When WMo<sub>2</sub>VO<sub>8</sub> (space group P2/m) is calculated with r2SCAN, the volume is 10.7 Å^3/atom.
When Sn<sub>2</sub>Zn<sub>5</sub>S<sub>7</sub> (space group R3m) is calculated with r2SCAN, the volume is 22.5 Å^3/atom.
We ran MACE-MPA-0 (machine-learned potential) on Cd<sub>6</sub>Se<sub>5</sub>S (space group P-62m) and found that its volume is 23.4 Å^3/atom.
When Ti<sub>3</sub>Co<sub>2</sub>Ni (space group C2/c) (-1.5% uniaxial deformation along [001]) is calculated with PBEsol, the volume is 12.9 Å^3/atom.
We ran PBEsol on cubic perovskite TlNiF<sub>3</sub> (+1% (110) biaxial strain) and found that its volume is 13.4 Å^3/atom.
We ran r2SCAN+D3(BJ) on C<sub>4</sub>H<sub>20</sub>Cl<sub>6</sub>Ir<sub>2</sub>O<sub>6</sub> (space group P-1) and found that its volume is 10.9 Å^3/atom.
We ran r2SCAN on SrZrTeO<sub>6</sub> (space group P312) and found that its volume is 14.9 Å^3/atom.
We ran PBEsol on AgHF2 (space group P63/mmc) (+0.8% biaxial strain in the (0001) plane) and found that its volume is 13.9 Å^3/atom.
We ran HSE06 on Zr<sub>2</sub>CdC (space group P6<sub>3</sub>/mmc) and found that its volume is 18.3 Å^3/atom.
When Ti<sub>5</sub>W<sub>3</sub>CN<sub>3</sub> (space group Imm2) (P = 8 GPa) is calculated with r2SCAN, the volume is 12.1 Å^3/atom.
When Sc<sub>3</sub>CoRh<sub>2</sub>Pt<sub>6</sub> (space group C2/m) (-1.2% (001) biaxial strain) is calculated with r2SCAN, the volume is 15.1 Å^3/atom.
We ran SevenNet-0 (machine-learned potential) on VZnGa (space group P6<sub>3</sub>/mmc) (remark: doubtful: it relaxed to a cell whose proportions differ from the given one's by over 8%) and found that its volume is 14.1 Å^3/atom.
We ran SevenNet-0 (machine-learned potential) on Ni<sub>2</sub>CoSn (space group F-43m) and found that its volume is 13.0 Å^3/atom.
When Fe<sub>5</sub>Te<sub>4</sub> (space group I4/m) is calculated with PBEsol, the volume is 18.1 Å^3/atom.
We ran PBEsol on La<sub>4</sub>Fe<sub>4</sub>AlGa (space group C2) and found that its volume is 19.8 Å^3/atom.
We ran rVV10 on MnIrO<sub>4</sub> (space group Pmc2<sub>1</sub>) and found that its volume is 11.4 Å^3/atom.
When Sr<sub>2</sub>Ti<sub>2</sub>As<sub>2</sub>OF<sub>2</sub> (space group I4/mmm) is calculated with r2SCAN, the volume is 17.7 Å^3/atom.
We ran r2SCAN-L on Fe6SnSi (space group P4/mmm) (spins ferromagnetic) and found that its volume is 12.2 Å^3/atom.
When PbTe (space group P6<sub>3</sub>/mmc) is calculated with SCAN, the volume is 34.7 Å^3/atom. In the lab, PbTe (Fm-3m) shows a volume of 33.90 Å³/atom (diffraction).
We ran r2SCAN on Mg<sub>2</sub>Zn<sub>3</sub>Te<sub>2</sub>O<sub>3</sub> (space group P1) and found that its volume is 17.4 Å^3/atom.
We ran LDA on MoNi<sub>7</sub> (space group P-6m2) (-1% (0001) biaxial strain) and found that its volume is 10.5 Å^3/atom.
We ran rigid-ion Morse (force field) on Ba<sub>2</sub>TiSnO<sub>6</sub> (space group Fm-3m) (-0.75% (001) biaxial strain) and found that its volume is 13.3 Å^3/atom.
We ran LDA on Ga<sub>4</sub>AlAs<sub>5</sub> (space group I-4) (+1% (001) biaxial strain) and found that its volume is 22.4 Å^3/atom.
When Nb<sub>2</sub>MoRu<sub>4</sub>Ag (space group P4/mmm) is calculated with PBEsol, the volume is 15.1 Å^3/atom.
We ran vdW-DF-C09 on Cd<sub>2</sub>SnGeP<sub>2</sub>Sb<sub>2</sub> (space group C2) and found that its volume is 28.5 Å^3/atom.
When Y<sub>2</sub>W (space group I4/mmm) is calculated with r2SCAN+SOC, the volume is 26.5 Å^3/atom.
When Cs<sub>3</sub>VTe<sub>4</sub> (space group I-43m) is calculated with PET-OMAD-S (machine-learned potential), the volume is 45.2 Å^3/atom.
We ran HSE06 on LiAlSnPbO6 (space group R3) and found that its volume is 11.1 Å^3/atom.
We ran PBEsol on Cd<sub>2</sub>ZnSSe<sub>2</sub> (space group Cmc2<sub>1</sub>) (-1.2% uniaxial deformation along [100]) and found that its volume is 24.8 Å^3/atom.
We ran r2SCAN on K2PbCd2Te4 (space group C2/m) and found that its volume is 35.9 Å^3/atom.
When Hf<sub>4</sub>MoGa (space group P4/mcc) is calculated with OFR2, the volume is 19.5 Å^3/atom.
We ran GFN1-xTB (tight binding) on WS2 (space group P-6m2) (+0.75% biaxial strain in the (0001) plane) (remark: doubtful: it relaxed to a cell whose proportions differ from the given one's by over 8%) and found that its volume is 17.7 Å^3/atom. Measurements on unstrained WS2 (R3m) find a volume of 17.74 Å³/atom (diffraction).